Ni₇Si₄ in P6̄m2, #187 was studied in MACE-MPA-0 (machine-learned potential), where its elastic constant C44 equals 50.85 GPa and its Poisson's ratio (Hill average) equals 0.348.
Within MEAM (force field), Fe₂CoNi in P4/mmm, #123 (remark: doubtful: the cell is unstable against strain in DFT) is found to have an elastic constant C44 of 127.7 GPa.
Within PET-OMat-S (machine-learned potential), Pt₃Te₃SeS₂ in R3, #146 is found to have an elastic constant C44 of 30.83 GPa, a highest zone-centre vibration of the computed cell of 254.3 cm⁻¹, a Poisson's ratio (Hill average) of 0.223, a longitudinal speed of sound in a polycrystal of 3.223 km/s, a transverse speed of sound in a polycrystal of 1.925 km/s and an elastic Debye temperature of 224.4 K.
ordered In₀.₂₅Ga₀.₂₅Al₀.₅Sb in R3m, #160 was studied in PET-MAD-S 1.6 (machine-learned potential), where its elastic constant C44 equals 21.48 GPa.
Within PET-MAD-S 1.6 (machine-learned potential), Hf₆ZrC₇ in R3̄m, #166 is found to have an elastic constant C44 of 184.6 GPa and a Poisson's ratio (Hill average) of 0.186.
ordered Hg₀.₅Zn₀.₅Se₀.₅S₀.₅ in R3m, #160 was studied in SevenNet-l3i5 (machine-learned potential), where its elastic constant C44 equals 14.40 GPa, its Poisson's ratio (Hill average) equals 0.353, its longitudinal speed of sound in a polycrystal equals 3.357 km/s, its transverse speed of sound in a polycrystal equals 1.602 km/s and its elastic Debye temperature equals 182.9 K.
ordered Cs₀.₂₅K₀.₇₅I₀.₅Br₀.₅ in I4/mmm, #139 was studied in vdW-DF, where its elastic constant C44 equals 4.60 GPa, its highest zone-centre vibration of the computed cell equals 132.2 cm⁻¹, its Poisson's ratio (Hill average) equals 0.294, its longitudinal speed of sound in a polycrystal equals 2.956 km/s, its transverse speed of sound in a polycrystal equals 1.596 km/s and its elastic Debye temperature equals 148.5 K.
Within MACE-MPA-0 (machine-learned potential), NbMoN2 in P63/mmc is found to have an elastic constant C44 of 161.6 GPa.
BiSbSeTe2 in R3m was studied in PET-OMat-S+D3(BJ) (machine-learned potential), where its elastic constant C44 equals 31.35 GPa and its Poisson's ratio (Hill average) equals 0.284.
Ca₃La₃Cd₂ in R3̄m, #166 was studied in SevenNet-l3i5 (machine-learned potential), where its elastic constant C44 equals 8.95 GPa, its highest zone-centre vibration of the computed cell equals 182.5 cm⁻¹, its Poisson's ratio (Hill average) equals 0.297, its longitudinal speed of sound in a polycrystal equals 2.858 km/s, its transverse speed of sound in a polycrystal equals 1.535 km/s and its elastic Debye temperature equals 158.6 K.
Nb₂Cr₂CN in P4mm, #99 was studied in SevenNet-0 (machine-learned potential), where its elastic constant C44 equals 62.63 GPa, its Poisson's ratio (Hill average) equals 0.371, its longitudinal speed of sound in a polycrystal equals 6.769 km/s, its transverse speed of sound in a polycrystal equals 3.061 km/s and its elastic Debye temperature equals 457.7 K.
Within PET-OMAD-S (machine-learned potential), chalcopyrite copper aluminum diselenide in I4̄2d, #122 is found to have an elastic constant C44 of 38.20 GPa, a Poisson's ratio (Hill average) of 0.331, a longitudinal speed of sound in a polycrystal of 4.676 km/s, a transverse speed of sound in a polycrystal of 2.350 km/s and an elastic Debye temperature of 283.1 K.
zinc germanium nitride in R3m, #160 was studied in MACE-MPA-0+D3(BJ) (machine-learned potential), where its elastic constant C44 equals 61.61 GPa.
Within PET-MAD-S 1.6+D3(BJ) (machine-learned potential), chalcopyrite cadmium germanium arsenide is found to have an elastic constant C44 of 39.23 GPa, a Poisson's ratio (Hill average) of 0.299, a longitudinal speed of sound in a polycrystal of 4.295 km/s, a transverse speed of sound in a polycrystal of 2.300 km/s and an elastic Debye temperature of 262.0 K. Experiment gives it a C44 of 42.1 GPa (tetragonal, single crystal, 298 K), a Poisson's ratio of 0.315, a longitudinal speed of sound of 3.78 km/s and a Debye temperature of 240.9 K (chalcopyrite, calorimetric, extrapolated to 0 K).
Cs2PbCdBr5Cl in P4/mmm was studied in PET-OMat-S (machine-learned potential), where its elastic constant C44 equals 6.24 GPa and its highest zone-centre vibration of the computed cell equals 159.5 cm⁻¹.
Within PET-OMat-S+D3(BJ) (machine-learned potential), In2SeS in P-3m1 is found to have an elastic constant C44 of 11.86 GPa.
In3AlS6 in R3 was studied in PET-OMat-S+D3(BJ) (machine-learned potential), where its elastic constant C44 equals 22.70 GPa, its highest zone-centre vibration of the computed cell equals 355.9 cm⁻¹, its Poisson's ratio (Hill average) equals 0.344, its longitudinal speed of sound in a polycrystal equals 5.149 km/s, its transverse speed of sound in a polycrystal equals 2.513 km/s and its elastic Debye temperature equals 305.9 K.
GeSi3C3Sn in P3m1 was studied in PET-MAD-S 1.6 (machine-learned potential), where its elastic constant C44 equals 84.73 GPa, its Poisson's ratio (Hill average) equals 0.243 and its Vickers hardness (empirical estimate) equals 13.58 GPa.
Within SevenNet-l3i5+D3(BJ) (machine-learned potential), sodium bismuthate in R3̄c, #167 is found to have an elastic constant C44 of 32.46 GPa, a highest zone-centre vibration of the computed cell of 670.8 cm⁻¹, a Poisson's ratio (Hill average) of 0.332, a longitudinal speed of sound in a polycrystal of 4.756 km/s, a transverse speed of sound in a polycrystal of 2.386 km/s and an elastic Debye temperature of 334.0 K.
Within PET-MAD-S 1.6 (machine-learned potential), Zr2TaC2N in I4/mmm is found to have an elastic constant C44 of 122.8 GPa, a Poisson's ratio (Hill average) of 0.223, a longitudinal speed of sound in a polycrystal of 6.787 km/s, a transverse speed of sound in a polycrystal of 4.054 km/s and an elastic Debye temperature of 580.7 K.
Within MACE-MPA-0 (machine-learned potential), PbSiGe₂ in R3m, #160 is found to have an elastic constant C44 of 17.64 GPa.
LiAgO in I4/mmm was studied in r2SCAN, where its elastic constant C44 equals 14.68 GPa, its Poisson's ratio (Hill average) equals 0.344, its longitudinal speed of sound in a polycrystal equals 4.417 km/s, its transverse speed of sound in a polycrystal equals 2.151 km/s and its elastic Debye temperature equals 304.6 K.
Ti₃Nb₃Bi₂ in R32, #155 was studied in SevenNet-0 (machine-learned potential), where its elastic constant C44 equals 31.72 GPa.
Within MACE-MPA-0 (machine-learned potential), ordered Mg₀.₂₅Cd₀.₂₅Zn₀.₅O in P3m1, #156 is found to have an elastic constant C44 of 26.57 GPa.